Simulation summary

tellurium (Te) (space group C2/m, no. 12) by SevenNet-0 (machine-learned potential) (remark: doubtful) -> shear modulus (Hill average) 6.41 GPa, Young's modulus (Hill average) 18.42 GPa, Poisson's ratio (Hill average) 0.437, longitudinal speed of sound in a polycrystal 2.983 km/s, transverse speed of sound in a polycrystal 0.995 km/s, elastic Debye temperature 105.3 K; vs experimental value: Te (P3121): Young's modulus = 41.369 GPa; Te (P3221): transverse speed of sound = 1.41 km/s (polycrystal, 98% dense, ultrasonic pulse-echo); Te (hexagonal, P3121): Poisson's ratio = 0.33, longitudinal speed of sound = 2610 m/s (293 K); Te (trigonal, P3121): shear modulus = 16 GPa, Debye temperature = 153 K
HfZr3S8 (space group I-42m) by SevenNet-0 (machine-learned potential) -> shear modulus (Hill average) 18.53 GPa, Young's modulus (Hill average) 52.76 GPa, elastic constant C11 199.2 GPa, elastic constant C12 88.64 GPa, elastic constant C13 79.63 GPa, elastic constant C33 154.6 GPa
ordered Cd0.5Zn0.5SiO3 (space group R3, no. 146) by MACE-MPA-0 (machine-learned potential) -> shear modulus (Hill average) 54.85 GPa, Young's modulus (Hill average) 140.2 GPa, elastic constant C11 337.2 GPa, elastic constant C12 132.3 GPa, elastic constant C13 36.76 GPa, elastic constant C33 91.03 GPa
LaPtIn (space group P-62m, no. 189) by MACE-MPA-0 (machine-learned potential) -> shear modulus (Hill average) 34.38 GPa, Young's modulus (Hill average) 90.51 GPa, elastic constant C11 127.0 GPa, elastic constant C12 52.46 GPa, elastic constant C13 69.65 GPa, elastic constant C33 102.8 GPa
WZ indium(III) phosphide by DFT-PBEsol -> shear modulus (Hill average) 32.20 GPa, Young's modulus (Hill average) 83.39 GPa, elastic constant C11 114.3 GPa, elastic constant C12 49.83 GPa, elastic constant C13 37.45 GPa; vs experimental value: InP (F-43m): shear modulus = 34.3 GPa (isotropic average of measured elastic constants), Young's modulus = 89 GPa
galena (PbS) (space group Fm-3m), started as rocksalt by MACE-MPA-0 (machine-learned potential) -> shear modulus (Hill average) 25.23 GPa, Young's modulus (Hill average) 64.80 GPa, elastic constant C11 112.9 GPa, elastic constant C12 18.52 GPa, elastic constant C44 16.14 GPa, Poisson's ratio (Hill average) 0.284; vs experimental value: shear modulus = 33 GPa (cubic, polycrystal, 293 K, isotropic average from single-crystal data), Young's modulus = 68.95 GPa (polycrystal, PECS sintered, resonant ultrasound spectroscopy), C11 = 127 GPa (galena, single crystal, 298 K), C12 = 29.8 GPa (galena, single crystal, 298 K), C44 = 23 GPa (300 K), Poisson's ratio = 0.28 (galena, isotropic mean value for mineral)
zinc blende boron phosphide (space group F-43m, no. 216) by MACE-MPA-0 (machine-learned potential) -> shear modulus (Hill average) 94.78 GPa, Young's modulus (Hill average) 234.7 GPa, elastic constant C11 213.4 GPa, elastic constant C12 117.4 GPa, elastic constant C44 149.1 GPa, Poisson's ratio (Hill average) 0.238; vs experimental value: shear modulus = 136 GPa, Young's modulus = 362 GPa (polycrystal, nanoindentation), C11 = 315 GPa (zincblende), C12 = 100 GPa (zincblende, 298 K, Brillouin scattering), C44 = 160 GPa (293 K), Poisson's ratio = 0.15 (polycrystal, derived from nanoindentation modulus and X-ray bulk modulus)
AgAuGa2O4 (space group P-6m2, no. 187) by DFT-PBEsol -> shear modulus (Hill average) 52.76 GPa, Young's modulus (Hill average) 143.0 GPa, elastic constant C11 248.1 GPa, elastic constant C12 96.89 GPa, elastic constant C13 97.99 GPa, elastic constant C33 445.3 GPa
ordered InTe0.5Se0.375S0.125 (space group P3m1, no. 156) by PET-OMat-S+D3(BJ) (machine-learned potential) -> shear modulus (Hill average) 13.48 GPa, Young's modulus (Hill average) 34.60 GPa, elastic constant C11 55.24 GPa, elastic constant C12 20.15 GPa, elastic constant C13 13.57 GPa, elastic constant C33 39.26 GPa
MnPdPt2 (space group P4mm, no. 99) by MACE-MPA-0 (machine-learned potential) -> shear modulus (Hill average) 63.51 GPa, Young's modulus (Hill average) 171.3 GPa, elastic constant C11 279.6 GPa, elastic constant C12 112.2 GPa, elastic constant C13 169.5 GPa, elastic constant C33 242.7 GPa
cubic perovskite strontium stannate by DFT-PBEsol -> shear modulus (Hill average) 102.4 GPa, Young's modulus (Hill average) 253.1 GPa, elastic constant C11 323.2 GPa, elastic constant C12 77.72 GPa, elastic constant C44 90.73 GPa
rock salt lead(II) telluride (space group Fm-3m, no. 225) by DFT (LDA) -> shear modulus (Hill average) 31.33 GPa, Young's modulus (Hill average) 77.42 GPa, elastic constant C11 138.7 GPa, elastic constant C12 3.90 GPa, elastic constant C44 17.68 GPa; vs experimental value: shear modulus = 23.1 GPa, Young's modulus = 58 GPa, C11 = 105.3 GPa (single crystal, 300 K), C12 = 8 GPa (cubic), C44 = 13.43 GPa (rock salt, 300 K)